Q: What does MACE-MPA-0 (machine-learned potential) give for ZrGeO4 (P-4m2) (remark: without LO-TO splitting)?
A: The top zone-centre optical mode is 670 1/cm.
Experimentally, ZrGeO4 (I41/a) has a highest zone-centre phonon of 802 cm⁻¹ (powder, Raman spectroscopy).

Task: estimate the PBE0@PBE result for an isolated sheet of SnGeS2 (on the lattice of SnGeSe2).
Answer: calculated E_gap 2.8 eV

Q: What does DFT-PBE give for Pd4GeSi3 (R3)?
A: The average DOS within approximately ±0.2 eV of the Fermi level is 0.291 states/eV per atom.

Task: estimate the DFT-PBE result for HfNb2TiO8 (Cmm2).
Answer: highest spin magnetic moment among all atomic sites 0.479 μ_B

Task: estimate the DFT-PBEsol result for hcp Zn (P63/mmc, hexagonal) (+2% uniaxial strain along [0001]).
Answer: mean lateral strain ε_lat -0.172 %

Task: estimate the DFT-PBE result for α-CaF2 (+1.5% uniaxial strain along [110], other dimensions held) (remark: without LO-TO splitting).
Answer: top zone-centre optical mode 311 1/cm
Experiment gives unstrained CaF2 (fluorite, Fm-3m) a highest zone-centre phonon of 320 cm⁻¹ (Raman spectroscopy).

Task: estimate the MACE-MPA-0 (machine-learned potential) result for Cu3Au-type PtCu3 (at 2.5 GPa).
Answer: cell volume per atom 13 Å3/atom

Q: What does DFT-PBEsol give for Cs3BrI2 (P4/mmm)?
A: The min. optical phonon freq. at Γ (imag. as negative) is 25.40 1/cm and the ε_∞ (isotropic average) is 3.402.

Q: What does PBE+D3(BJ) give for Sn2SSe3 (P-3m1, trigonal) (+3% biaxial strain in the (0001) plane, other dimensions held)?
A: The mean nearest-neighbor separation is 2.723 Å, the minimum first-shell coordination distance d_min of S is 2.663 Å and the maximum distance from S to its first-shell neighbors is 2.663 Å.

Q: What does PW91 give for HfZr2CN2 (I4mm, tetragonal) (+2.4% biaxial strain in the (001) plane)?
A: The cell volume per atom is 13 Å3/atom.

Q: What does MACE-MPA-0 (machine-learned potential) give for TiN (Fm-3m, cubic) (on the lattice of TiC)?
A: The Hill-averaged shear modulus G_H is 137.4 GPa, the polycrystalline Young's modulus (Hill) is 336.0 GPa, the stiffness matrix element C11 is 411.7 GPa, the stiffness matrix element C12 is 97.41 GPa, the stiffness matrix element C44 is 125.6 GPa and the isotropic Poisson ratio (VRH) is 0.223.
Measurements on unstrained TiN (Fm-3m) find a shear modulus of 173 GPa (Brillouin scattering), a Young's modulus of 450 GPa (298 K) and a Poisson's ratio of 0.22 (ceramic). Measurements on unstrained TiN (cubic, Fm-3m) find a C11 of 625 GPa, a C12 of 165 GPa and a C44 of 163 GPa.

Task: estimate the DFT (r2SCAN) result for HfWO5 (C2, monoclinic) (remark: doubtful).
Answer: average electron effective mass 2.33 mₑ

Q: What does SevenNet-l3i5 (machine-learned potential) give for LaYFe2O6 (P-3m1, trigonal) (remark: not the ground state; without LO-TO splitting)?
A: The top zone-centre optical mode is 706 1/cm.

Task: estimate the DFT (r2SCAN) result for LuAu2 (I4/mmm, tetragonal).
Answer: cell volume per atom 20 Å3/atom

Q: What does SCAN give for α-GeTe (+1.5% uniaxial strain along [11-20], other dimensions held)?
A: The elastic strain energy is 1.897 meV atom⁻¹ and the uniaxial tensile stress (negative in compression) is 1.525 GPa.

Q: What does SevenNet-0 (machine-learned potential) give for wurtzite CdTe (-3% biaxial strain in the (0001) plane)?
A: The cell volume per atom is 35 Å3/atom.
When unstrained CdTe (F-43m) is measured, the volume is 34.01 Å³/atom (diffraction).

Q: What does DFT-PBEsol give for NiCdBi8 (C222, orthorhombic)?
A: The cell volume per atom is 29 Å3/atom.

Q: What does PBE+D3(BJ) give for Ga4TeSe2S (R3m) (-2.25% uniaxial strain along [11-20])?
A: The elastic strain energy is 3.515 meV atom⁻¹ and the uniaxial tensile stress (negative in compression) is -1.959 GPa.

Task: estimate the PBE+U result for LiFe2Al3O8 (R3m, rhombohedral).
Answer: length of lattice vector a 5.764 Å and c 14.38 Å

Q: What does r²SCAN+rVV10 give for KBiSn2O6 (Pmm2, orthorhombic)?
A: The average electron effective mass is 0.31 mₑ.

Q: What does r²SCAN+rVV10 give for W3MoO12 (I4mm, tetragonal) (remark: doubtful)?
A: The average electron effective mass is 0.25 mₑ.

Q: What does DFT-PBE give for Al7PAs6 (Imm2) (+1% biaxial strain in the (001) plane)?
A: The maximum distance from As to its first-shell neighbors is 2.497 Å and the strain along the (001) plane normal is -0.964 %.

Q: What does DFT-PBEsol give for Mo (Im-3m, cubic)?
A: The stiffness matrix element C44 is 108.9 GPa, the isotropic Poisson ratio (VRH) is 0.302, the isotropic aggregate V_P is 6.561 km s⁻¹, the speed of sound (shear waves, polycrystal) is 3.493 km s⁻¹ and the elastic Debye temperature θ_D is 467.9 K.
Experiment gives Mo (Im-3m) a C44 of 109.2 GPa (single crystal, 273 K), a Poisson's ratio of 0.293 (fiber), a longitudinal speed of sound of 6.29 km/s (293 K), a transverse speed of sound of 3350 m/s, or 3.35 km/s (298 K) and a Debye temperature of 450 K (low-temperature value).

Q: What does DFT (LDA) give for PbRuO4 (Cmmm)?
A: The magnetization M is 0.0 μ_B/atom.